{"formula": "cubic CrN", "xc": "revPBE", "remark": "not the ground state; doubtful; without LO-TO splitting", "top optical phonon [cm-1]": 185, "observed": "CrN (Fm-3m): highest zone-centre phonon = 403 cm⁻¹ (film, 300 K, far-infrared ellipsometry)"}
{"formula": "post-perovskite RuCaO3", "xc": "PBEsol", "remark": "without LO-TO splitting", "top optical phonon [cm-1]": 662}
{"formula": "CaTi2O5", "sg": "Pmmn", "xc": "HSE06", "calculated band gap [eV]": 4.70}
{"formula": "Sn4CSi3", "sg": "Pmm2", "xc": "r2SCAN", "density of states within about 0.2 eV of the Fermi level [states/eV per atom]": 0.159}
{"formula": "Sn2Ni2Cu3Ag", "sg": "Pmm2", "case": "uniaxially strained by -0.75% along [100]", "xc": "PET-OMat-S (machine-learned potential)", "volume [Å³/atom]": 14.7}
{"formula": "InGa5As6", "sg": "P3m1", "xc": "GFN1-xTB (tight binding)", "bulk modulus [GPa]": 58}
{"formula": "Hg2MgN2", "sg": "P-3m1", "xc": "PBE", "density of states within about 0.2 eV of the Fermi level [states/eV per atom]": 0.471, "shear modulus (Hill average) [GPa]": 32.13, "Young's modulus (Hill average) [GPa]": 86.23, "elastic constant C11 [GPa]": 134.4, "elastic constant C12 [GPa]": 58.27, "elastic constant C13 [GPa]": 74.21}
{"formula": "AlLaO3", "sg": "P3m1", "xc": "PBE", "calculated smallest direct gap [eV]": 2.513, "observed": "AlLaO3 (R-3c): band gap = 5.6 eV (single crystal, optical measurement)"}
{"formula": "ordered AlSe0.75S0.25", "sg": "P3m1", "case": "+1.6% biaxial strain parallel to (0001)", "xc": "PBE+D3(BJ)", "mean electron mass [m_e]": 0.46}
{"formula": "ordered Ga1.5Al0.5NSb", "sg": "Cmm2", "xc": "LDA", "remark": "doubtful: it includes the strain energy of another functional's geometry", "energy of formation [eV/atom]": -0.14}
{"formula": "Sn3S2Se4", "sg": "P3m1", "case": "uniaxially strained by +0.75% along [1-100]", "xc": "HSE06@PBE", "calculated smallest direct gap [eV]": 1.654}
{"formula": "alpha-GeSe", "sg": "Pnma", "case": "-4.5% strain along [001], no Poisson relaxation", "xc": "MS2", "remark": "doubtful: the gap is so narrow that the bands may be inverted", "mean electron mass [m_e]": 0.21}
{"formula": "Pd3IrSi4", "sg": "Pm", "case": "uniaxially strained by +3% along [001]", "xc": "r2SCAN", "density of states within about 0.2 eV of the Fermi level [states/eV per atom]": 0.235}
{"formula": "VWCN", "sg": "P2/m", "xc": "r2SCAN", "mean distance from the V site to its first shell of neighbours [Å]": 2.124}
{"formula": "KYNb2O6", "sg": "P4/mmm", "xc": "r2SCAN", "volume [Å³/atom]": 12.8}
{"formula": "ordered Cs0.5Rb0.5AgF3", "sg": "I422", "xc": "PBEsol", "volume [Å³/atom]": 16.7}